PBEsol run on antifluorite Rb2S [Fm-3m, #225], at p = 1 GPa finished: mean atomic volume = 35.9 A^3/atom [measured: Rb2S (Fm-3m) at ambient pressure: volume = 37.31 Å³/atom (diffraction)]